Computed values

As measured, PtP2 (Pa-3) has a volume of 15.40 Å³/atom (diffraction). With r²SCAN, we obtain for pyrite-type PtP2 a volume of 16 Å³/atom. Calculations on Bi substituting for Te in a sheet of Al2TeSe (1 in 9) with PBE (remark: doubtful) yield a work function of 4.8 eV. With PET-OMAD-S (machine-learned potential), we obtain for the (110) surface of antifluorite Na2Se (Fm-3m) (9.7 Å film) a surface energy of 0.4 J/m2. Calculations on the (11-20) surface of Cd2STe (P3m1) (8.7 Å film) with HSE06 yield a calculated band gap of 2.4 eV. Calculations on a neutral Ge self-interstitial (Ge_i) in chalcopyrite ZnGeAs2 (32-atom cell, from the pure elements) with PBEsol (remark: doubtful: it includes the strain energy of another functional's geometry) yield a formation energy of 2.3 eV. Calculations on a chalcopyrite AgInSe2(110) slab (I-42d) (10.7 Å film) with PBEsol yield an electron affinity of 4.7 eV. Calculations on a Nb substitutional on Zr (NbZr) (site 1 of 2) in HfZr2GeO8 (Pm) (1 in 4) with PBEsol yield a substitution energy of 3.1 eV. With vdW-DF-cx, we obtain for a RuPt(11-20) slab (P-6m2) (6.8 Å film) (remark: doubtful: it includes the strain energy of another functional's geometry) a surface energy of 2.9 J/m2. As measured, the (110) surface of InP (F-43m) has an ionisation energy of 5.85 eV ((110) face, photoemission). Calculations on the (110) surface of zinc-blende InP (F-43m) (8.4 Å film) with HSEsol yield an ionization energy of 5.7 eV. With r²SCAN, we obtain for Al4In2PAs5 (Pm) a density of 4.260 g/cm³, a mean distance to the nearest neighbour of 2.460 Å, a lattice constant a of 7.081 Å, a lattice constant b of 4.091 Å, a lattice constant c of 10.00 Å and a β of the conventional cell of 90.13 °. With HSE06, we obtain for ordered Sc0.5In0.5N (Cm) a calculated band gap of 2.6 eV. With PET-OMat-S (machine-learned potential), we obtain for a VNbS4(010) slab (Cmmm) (16.6 Å film) a surface energy of 0.1 J/m2. With HSE06@PBE, we obtain for an α-LiAlO2(11-20) slab (R-3m) (14.0 Å film) an ionization energy of 7.1 eV. In experiments on Hf (α (hcp), P63/mmc), the vacancy formation energy is 2.45 eV. With PET-OMat-S (machine-learned potential), we obtain for a neutral Hf vacancy (VHf) in face-centered cubic Hf (27-atom cell, from the pure elements) a formation energy of 1.5 eV. Experimentally, Li (bcc, Im-3m) has a work function of 2.9 eV (polycrystal, field emission). Calculations on a hcp Li(0001) slab (P63/mmc) (15.0 Å film) with LDA yield a work function of 3.4 eV. Calculations on TiGe2O6 (C2/c) with PBEsol yield a volume of 13 Å³/atom. Calculations on a neutral Mo-on-Nb antisite in NbMoAl10 (R-3) (48-atom cell, from the pure elements) with PET-OMAD-S (machine-learned potential) yield a formation energy of 0.1 eV. Calculations on a Sb substitutional on Ge (SbGe) in ordered Ge0.125Si0.875 (R3) (1 in 4) with PBEsol (remark: doubtful: it includes the strain energy of another functional's geometry) yield a substitution energy of 0.6 eV. Calculations on a sheet of GaGeTe (R-3m) (1 layer) with LDA yield a calculated band gap of 0.8 eV. With HSE06, we obtain for Al2GaAs3 (Cmc21) (remark: doubtful: it includes the strain energy of another functional's geometry) an energy of mixing from GaAs and AlAs in the P63mc structure of 1.867 meV/atom. With PBEsol, we obtain for a film, in (100) orientation, of TiIrO4 (about 10 Å thick ({110} on the underlying tetragonal axes), with Se for the outermost O) a density of states within about 0.2 eV of the Fermi level of 0.631 states/eV per atom. Calculations on a CuPt-ordered Ga0.5Al0.5As(11-20) slab (R3m) (8.1 Å film) with HSE06 yield an electron affinity of 3.8 eV. Calculations on a (110) slab of zircon (ZrSiO4) (7.1 Å film) with PBE yield a surface energy of 1.1 J/m2. Calculations on an As substitutional on Si (AsSi) (next to 3 Hf and 6 Rh) in Hf3Rh3Si2Ge (P3) (1 in 6) with PBE (remark: doubtful: it includes the strain energy of another functional's geometry) yield a substitution energy of 0.6 eV. Calculations on an ordered Si0.5Ge0.5(100) slab (Pmma) (7.9 Å film, hydrogen-capped) with HSE06@PBE yield an ionization energy of 5.0 eV. Calculations on HfZrTiN3 (P3m1) with PBE yield a density of states within about 0.4 eV of the Fermi level of 0.336 states/eV per atom. Calculations on a Ca2ZnSn(010) slab (Amm2) (4.4 Å film) with PET-OMAD-S (machine-learned potential) yield a surface energy of 0.6 J/m2. In the lab, bulk W0.5Mo0.5Se2 (alloy, P63/mmc) shows a smallest direct gap of 1.6 eV (80 K, reflectance). Calculations on a 2D form of ordered W0.5Mo0.5Se2 (Pmma) (1 layer) with HSE06@PBE yield a calculated smallest direct gap of 1.956 eV. With PET-MAD-S 1.6 (machine-learned potential), we obtain for ZrHf2Ta2N5 (Imm2) a formation energy of -1.6 eV/atom. With AM05, we obtain for an ordered CoGe0.5Si0.5(001) slab (P21) (13.5 Å film) (remark: doubtful: it includes the strain energy of another functional's geometry) a surface energy of 2.3 J/m2. Calculations on AlInGa2Zn2O8 (C2/m) with PBEsol yield a formation energy of -2.0 eV/atom. Calculations on In3P2Sb (P3m1) with LDA yield a lattice constant a of 4.267 Å and a lattice constant c of 10.50 Å.